Simulation summary

Compound & Space group & System & Theory & Remark & Result & measured \\
\hline
tetragonal LiCu2VS4 & P-42m, No. 111 & - & PET-OMAD-S (machine-learned potential) & - & volume 21 Å³ per atom & - \\
Hf2TiSnS8 & Cm & sheet, 2 layers & r2SCAN meta-GGA & - & mh* (harmonic average over directions) 0.434 m0 & - \\
trigonal Ge5Si & P3m1, No. 156 & phosphorus substitutional on silicon, site fraction 1/4 & PBE+D3(BJ) & doubtful & M_tot per cell 0.325 Bohr magnetons; largest on-site spin moment 0.034 Bohr magnetons & - \\
BiSbTe3 & R3m & sheet, 3 layers & r2SCAN+rVV10 & - & calculated E_gap 0.5 eV & - \\
InGaAsSb & R3m & (11-20) surface, 6.6 Å film & DFT (PBEsol) & - & calculated direct band gap 0.533 eV & - \\
ZrTaC2 & P4/mmm & (110) surface, 4.6 Å film & DFT-LDA & - & calculated E_gap 0.0 eV & - \\
HfSn2 & - & (0001) film, about 13 Å thick, with Pb for the outermost Sn & DFT (PBE) & - & electronic DOS in a window of about ±0.2 eV centered on the Fermi energy 0.723 states/eV per atom & - \\
monoclinic ordered BiSbS1.5Se1.5 & Pm, No. 6 & phosphorus substitutional on sulfur (site 4 of 6), 16.7% P-doped & PBE+D3 & - & calculated largest spacing between adjacent energy levels near the Fermi level 0.795 eV; calculated occupied-unoccupied gap 0.000 eV & - \\
rutile (TiO2) & - & (001) facet, slab thickness = 4.4 Å & DFT (PBEsol) & - & surface formation energy 2.1 J m-2 & TiO2 (rutile, P42/mnm): mean surface energy 2.2 J/m² (anhydrous surface) \\
Ge-IV & - & (110) facet, H-terminated 7.3 Å slab & PBEsol+D3(BJ) & - & ionization potential (IP) 4.4 eV & - \\
FeBiSbTe4 & R3m & - & optB88-vdW & - & calculated E_gap 0.0 eV & - \\
trigonal TaNbN & P3m1, No. 156 & (11-20) facet, slab thickness = 6.2 Å & BLYP & doubtful: it includes the strain energy of another functional's geometry & surface formation energy 2.2 J m-2 & - \\
monoclinic NiFe & C2/m, No. 12 & - & DFT (PBE) & - & net magnetic moment μ 1.6 μ_B/atom & Fe0.5Ni0.5 (alloy, Fm-3m): saturation moment per atom 1.65 μB (magnetisation) \\
trigonal Ga2AlP2As & P3m1, No. 156 & magnesium substitutional on aluminum, site fraction 1/4 & LAK & doubtful: the moment doesn't fit the electron count, so bands are partly filled on this k-mesh & M_tot per cell 0.778 Bohr magnetons; largest on-site spin moment 0.131 Bohr magnetons & - \\
t-Te & - & (0001) facet, slab thickness = 6.0 Å & PBE+D3(BJ) & - & ionization potential (IP) 5.5 eV & Te (P3121): ionisation energy 4.9 eV (photoemission threshold) \\
trigonal NbZrCN & P3m1, No. 156 & - & DFT (PBEsol) & - & calculated E_gap 0.0 eV & - \\
orthorhombic VWSi4 & Cmmm, No. 65 & (010) facet, slab thickness = 11.7 Å & r2SCAN+rVV10 & - & electronic DOS in a window of about ±0.2 eV centered on the Fermi energy 0.540 states/eV per atom & - \\
cubic Sc2Sn2O7 & Fd-3m, No. 227 & neutral scandium self-interstitial, 44-atom cell, μi = μi(pure element) & DFT (PBEsol) & - & formation energy E_f 3.1 eV & - \\
trigonal MoSeTe & P-3m1, No. 164 & two-dimensional (2D) nanosheet, layer count 3 & HSE06@PBE & doubtful & electron affinity 3.4 eV & - \\
zinc blende ScN & F-43m, No. 216 & lead substitutional on scandium, site fraction 1/16 & DFT (PBE) & - & M_tot per cell 0.999 Bohr magnetons; largest on-site spin moment 0.124 Bohr magnetons & - \\
orthorhombic CdZnSiO4 & I212121, No. 24 & - & MACE-MPA-0+D3(BJ) (machine-learned potential) & - & bulk elastic modulus 104 GPa & - \\
orthorhombic TlInBi2 & Pmma, No. 51 & magnesium substitutional on indium, 12.5% Mg-doped & DFT (PBEsol) & - & electronic DOS in a window of about ±0.4 eV centered on the Fermi energy 0.490 states/eV per atom & - \\
cubic CoCuAl & F-43m, No. 216 & - & DFT (PBEsol) & doubtful: it includes the strain energy of another functional's geometry & formation energy per atom 0.3 eV per atom & - \\
orthorhombic Mg3Ag & Immm, No. 71 & - & DFT (PBE) & doubtful: the cell and its end members may not have kept one structure & mixing energy relative to Mg and Ag in the P63/mmc structure -110.2 meV atom⁻¹ & - \\
cerussite (PbCO3) & - & (001) facet, slab thickness = 17.1 Å & PET-MAD-S 1.6 (machine-learned potential) & - & surface formation energy 0.3 J m-2 & - \\
orthorhombic GaAl2N3 & Cmc21, No. 36 & neutral missing aluminum atom (site 1 of 2), 48 atoms per supercell & r2SCAN meta-GGA & - & M_tot per cell 3 Bohr magnetons; largest on-site spin moment 0.494 Bohr magnetons & - \\
rhombohedral ordered In0.4Al0.6P0.4As0.6 & R3m, No. 160 & (11-20) facet, slab thickness = 6.2 Å & DFT (PBE) & - & ionization potential (IP) 5.3 eV & - \\
orthorhombic Cs2Rb & Fmmm, No. 69 & (010) facet, slab thickness = 11.3 Å & DFT (PBEsol) & - & ⟨dNN⟩ 5.042 Å; z_max − z_min of the slab's atomic positions 8.021 Å; separation of the closest pair of atoms 4.964 Å & - \\
tetragonal ordered ZrSn0.5Si0.5O4 & I-4m2, No. 119 & (100) facet, slab thickness = 10.2 Å & DFT (PBE) & - & ionization potential (IP) 6.9 eV & - \\
h-ZrRuP & P-62m & - & DFT (PBE) & - & formation energy per atom -1.1 eV per atom & - \\
rhombohedral NaMoO2 & R-3m, No. 166 & (11-20) facet, slab thickness = 8.5 Å & DFT-LDA & - & work function 2.8 eV & - \\
trigonal Al3P2As & P3m1, No. 156 & (11-20) facet, slab thickness = 5.9 Å & PBE+D3(BJ) & - & electron affinity 5.1 eV & - \\